Computed values

Q: What does HSE12 give for ZnSnPAs in #24?
A: The computed maximum bandgap in the neighbourhood of the Fermi energy is 1.443 eV and the computed occupied-unoccupied gap is 1.443 eV.

Task: estimate the PBEsol result for Bi substituting for Nb (Bi_Nb) (site 1 of 2) in Nb₂GeO₆ in #9 (x_Bi = 25%) (remark: doubtful).
Answer: computed maximum bandgap in the neighbourhood of the Fermi energy 0.794 eV

Q: What does HSE06 give for Cu substituting for Te (Cu_Te) (4-fold site) in digallium pentatelluride in #87 (substitution level 1/20)?
A: The computed maximum bandgap in the neighbourhood of the Fermi energy is 0.529 eV, the computed occupied-unoccupied gap is 0.529 eV, the net spin magnetisation per cell is 1 μB and the maximum atom-resolved spin moment is 0.246 μB.
In the lab, Ga2Te5 (I4/m) shows a smallest direct gap of 1.36 eV (film, optical absorption corrected for scattering).

Task: estimate the PBEsol result for Zn3AsBr2I in Pm.
Answer: computed maximum bandgap in the neighbourhood of the Fermi energy 1.312 eV and computed occupied-unoccupied gap 1.312 eV

Q: What does RS-DDH give for a neutral O vacancy (next to 1 As) in Y2MnAsO8 in I-4m2 (36-atom cell)?
A: The computed maximum bandgap in the neighbourhood of the Fermi energy is 3.315 eV, the computed occupied-unoccupied gap is 3.315 eV, the net spin magnetisation per cell is 6 μB and the maximum atom-resolved spin moment is 1.610 μB.

Task: estimate the HSE06 result for chalcopyrite silver aluminum selenide in #122.
Answer: computed maximum bandgap in the neighbourhood of the Fermi energy 2.302 eV and computed occupied-unoccupied gap 2.302 eV
Measurements on it find a band gap of 2.55 eV (chalcopyrite).

Task: estimate the DD-RSH-CAM result for Ge substituting for O (Ge_O) (next to 4 La) in lanthanum zirconate pyrochlore (substitution level 1/28).
Answer: computed maximum bandgap in the neighbourhood of the Fermi energy 3.200 eV and computed occupied-unoccupied gap 2.977 eV

Task: estimate the PBEsol result for Li substituting for Mg (Li_Mg) in MgLa₂MnO₆ in #148 (substitution level 1/4).
Answer: computed maximum bandgap in the neighbourhood of the Fermi energy 1.459 eV and computed occupied-unoccupied gap 0.000 eV

Q: What does r2SCAN+rVV10 give for wadsleyite-type zinc silicate?
A: The computed maximum bandgap in the neighbourhood of the Fermi energy is 2.940 eV and the computed occupied-unoccupied gap is 2.940 eV.
Experimentally, Zn2SiO4 (willemite, R-3) has a band gap of 5.4 eV.

Task: estimate the HSE06 result for a neutral In-on-As antisite defect (In_As) (site 2 of 2) in InAl₄As₂Sb₃ in #8 (30-atom supercell).
Answer: computed maximum bandgap in the neighbourhood of the Fermi energy 0.888 eV and computed occupied-unoccupied gap 0.000 eV

Q: What does DD-PBE0 give for Zr substituting for Ti (Zr_Ti) in Cs₂Ag₂TiS₄ in #132 (substitution level 1/4)?
A: The computed maximum bandgap in the neighbourhood of the Fermi energy is 3.089 eV and the computed occupied-unoccupied gap is 3.089 eV.
As measured, undoped Cs2Ag2TiS4 (P42/mcm) has a band gap of 2.44 eV (optical absorption).

Q: What does HSE06 give for Cd substituting for Zn (Cd_Zn) in orthorhombic copper zinc silicon sulfide (substitution level 1/4)?
A: The computed maximum bandgap in the neighbourhood of the Fermi energy is 2.561 eV and the computed occupied-unoccupied gap is 2.561 eV.
Measurements on undoped Cu2ZnSiS4 (orthorhombic wurtz-stannite, Pmn21) find an optical gap of 3.25 eV (optical band edge).

Task: estimate the r2SCAN-L result for vanadium substituting for As (site 3 of 4) in AsS₂ in #4 (substitution level 1/8).
Answer: computed maximum bandgap in the neighbourhood of the Fermi energy 0.338 eV and computed occupied-unoccupied gap 0.338 eV

Task: estimate the DSH result for Cu substituting for Mg in MgCdS2 in P-4m2 (1 in 8) (remark: doubtful).
Answer: computed maximum bandgap in the neighbourhood of the Fermi energy 3.801 eV

Q: What does PBEsol give for Sr3V2O8 in R-3m?
A: The computed maximum bandgap in the neighbourhood of the Fermi energy is 3.614 eV and the computed occupied-unoccupied gap is 3.614 eV.
Measurements on it find an optical gap of 3.85 eV (rhombohedral, fundamental absorption boundary, optical absorption).

Q: What does PBEsol+D3 give for K₄H₂ClBr in #10?
A: The computed maximum bandgap in the neighbourhood of the Fermi energy is 3.462 eV and the computed occupied-unoccupied gap is 3.462 eV.

Task: estimate the HSE12s result for a neutral interstitial H atom (Hᵢ) in aluminum niobate in #15 (24-atom supercell).
Answer: computed maximum bandgap in the neighbourhood of the Fermi energy 2.862 eV, computed occupied-unoccupied gap 1.524 eV, net spin magnetisation per cell 1 μB and maximum atom-resolved spin moment 0.799 μB

Q: What does r2SCAN give for B substituting for Si (site 1 of 4) in Ge3Si in P3m1 (1 in 12)?
A: The computed maximum bandgap in the neighbourhood of the Fermi energy is 0.470 eV and the computed occupied-unoccupied gap is 0.000 eV.

Task: estimate the HSE06 result for a neutral N vacancy (site 3 of 4) in Hf3Si3N8 in C2 (28-atom cell).
Answer: computed maximum bandgap in the neighbourhood of the Fermi energy 1.499 eV, computed occupied-unoccupied gap 0.830 eV, net spin magnetisation per cell 1 μB and maximum atom-resolved spin moment 0.309 μB

Task: estimate the r2SCAN0 result for CuN₃C₃H₄Cl in #2.
Answer: computed maximum bandgap in the neighbourhood of the Fermi energy 4.730 eV and computed occupied-unoccupied gap 4.730 eV

Q: What does r2SCAN give for the neutral O vacancy (V_O) (next to 2 Ca and 4 Mg) in Ca₃MgO₄ in #123 (32-atom supercell)?
A: The computed maximum bandgap in the neighbourhood of the Fermi energy is 2.323 eV and the computed occupied-unoccupied gap is 1.097 eV.

Q: What does B1WC give for CsAuZnSe₂ in #12?
A: The computed maximum bandgap in the neighbourhood of the Fermi energy is 2.765 eV and the computed occupied-unoccupied gap is 2.765 eV.

Q: What does SCAN+rVV10 give for Sb substituting for Sn (Sb_Sn) in Pb₄SnS₄Se in #5 (substitution level 1/5) (remark: doubtful: the cells may differ in a second way, such as a distortion that only some of them made, so their differences needn't come from the stated change)?
A: The computed maximum bandgap in the neighbourhood of the Fermi energy is 0.521 eV.

Q: What does HSE06 give for ZnHfN₂ in #122?
A: The computed maximum bandgap in the neighbourhood of the Fermi energy is 3.253 eV and the computed occupied-unoccupied gap is 3.253 eV.